| crystal | space group | system | theory | remark | result | expt. |
|---|---|---|---|---|---|---|
| Ba2IrPtSi2 | Cmc21 | - | r2SCAN | - | E$_{form}$ -0.9 eV/atom | - |
| vanadium(III) nitride | P6$_3$/mmc | - | r2SCAN | - | atomic volume 8 Å³ per atom | VN (Fm-3m): volume 8.82 Å³/atom (293 K, diffraction) |
| Pd3B | Pnma | - | r2SCAN | - | atomic volume 13 Å³ per atom | volume 12.49 Å³/atom (diffraction) |
| rhombohedral Ag3Cl6Tm (0001) | R-3 | another cut | r2SCAN | may be polar | surface energy 0.2 J/m^2 | - |